First-principles data

Compound  Space group  Functional  Remark  Net magnetic moment [μB/atom]  measured
KMgAs  P4/nmm  r²SCAN+rVV10  -  0.00  -
rhombohedral Al$_2$SrAs$_2$O$_7$  R32  r2SCAN  -  0.00  -
ScMnSi2  Pbam  r2SCAN  -  0.00  -
L21 Zn$_2$AuAg  -  r2SCAN  -  0.00  -
Ba3NiSb2O9  P-3m1  r2SCAN  -  0.00  -
tetragonal BePt$_2$Fe  P4/mmm  r2SCAN  -  0.90  -
monoclinic HfSe$_2$S  P2$_1$/m  r2SCAN  -  0.00  -
monoclinic Ni$_5$O$_6$  C2/m  r²SCANh  -  0.00  -
hexagonal Li2O2  P63/mmc  r2SCAN  -  0.00  -
tetragonal BeNa$_3$H$_5$  I4/mcm  r²SCAN+rVV10  -  0.00  -
MgCo4(TeO3)4Br2  C2/c  r²SCAN+U+rVV10  -  0.00  -
AlSiTe3  P-31m  r²SCAN+rVV10  -  0.00  -
tetragonal Ga$_2$Co$_3$  P4/mmm  r²SCAN+rVV10  the magnetic order is undecided  0.48  -
triclinic Al$_3$Ba$_3$N$_5$  P-1  r²SCAN+rVV10  -  0.00  -
tetragonal Tc$_3$P  I-42m  r2SCAN  -  0.00  -
tetragonal Al$_8$Mn$_4$Ca  I4/mmm  r2SCAN  -  0.00  -
ZnB4O7  Cmcm  r2SCAN  -  0.00  -
Cu2CdSnTe2Se2  C2  r²SCAN+rVV10  -  0.00  -
C14 FeBe2  P63/mmc  r2SCAN  -  0.71  saturation moment per atom = 0.6467 μB (5 K, magnetization)
triclinic BaNaP$_3$O$_9$  P-1  r²SCAN+rVV10  -  0.00  -
cubic SnNi$_4$Sb$_{12}$  Im-3  r2SCAN  -  0.00  -
monoclinic Ba$_2$SiSe$_3$S  P2$_1$  r²SCAN+rVV10  -  0.00  -
tetragonal Ni$_8$Fe  I4/mmm  r2SCAN  -  0.96  -
rhombohedral BeBa$_3$O$_4$  R-3c  r2SCAN  -  0.00  -